First-principles data

With PBEsol, we obtain for ordered HgS0.5Se0.5 in R3m (R3m order with 38% unlike pairs) a mean atomic volume of 27.2 A^3/atom.
With r2SCAN+D3(BJ)-ATM, we obtain for PdAu6Al in I4/mmm a mean atomic volume of 16.6 A^3/atom.
Calculations on Cr4Mg2CAs in P-3m1 with PET-OMat-S (machine-learned potential) yield a mean atomic volume of 13.7 A^3/atom.
With PET-OMat-S (machine-learned potential), we obtain for NbRhAuZn in I-4m2 a mean atomic volume of 15.9 A^3/atom.
With r2SCAN+rVV10, we obtain for CoPtBr6 in C2/m (spins alternating (110) planes) a mean atomic volume of 28.0 A^3/atom.
With PET-OMat-S (machine-learned potential), we obtain for chalcopyrite AgAlSe2 in I-42d a mean atomic volume of 25.3 A^3/atom. As measured, it has a volume of 23.83 Å³/atom (diffraction).
Calculations on Hg2CdSeTe2 in P3m1 with LDA yield a mean atomic volume of 31.2 A^3/atom.
Calculations on AlSCl in R3m (-0.8% uniaxial strain along [11-20]) with rev-vdW-DF2 yield a mean atomic volume of 23.0 A^3/atom.
Calculations on Si7C5Ge2 in R3m (at 2 GPa) with rVV10 yield a mean atomic volume of 13.6 A^3/atom.
With r²SCAN, we obtain for ordered AgInS0.5Te1.5 in C2 a mean atomic volume of 31.4 A^3/atom.
Calculations on ZnTiP2O8 in C2/m with r²SCAN yield a mean atomic volume of 11.3 A^3/atom.
With rev-vdW-DF2, we obtain for CaNb2In4 in I4/mmm a mean atomic volume of 22.5 A^3/atom.
With PBEsol, we obtain for Ni3Fe in I4/mmm a mean atomic volume of 10.6 A^3/atom. Measurements on Ni3Fe (Pm-3m) find a volume of 11.14 Å³/atom (diffraction).
Calculations on CdZrF6 in P-31c (-1% biaxial strain in the (0001) plane) with PBEsol yield a mean atomic volume of 16.1 A^3/atom.
Calculations on 1T-MoS2 (at 2 GPa) with r2SCAN+D3(BJ) yield a mean atomic volume of 17.0 A^3/atom. In experiments on MoS2 (R3m) at ambient pressure, the volume is 17.73 Å³/atom (diffraction).
With PET-OMAD-S (machine-learned potential), we obtain for MgCu2SiSe4 in I-42m a mean atomic volume of 21.5 A^3/atom. As measured, MgCu2SiSe4 (Pmn21) has a volume of 21.98 Å³/atom (293 K, diffraction).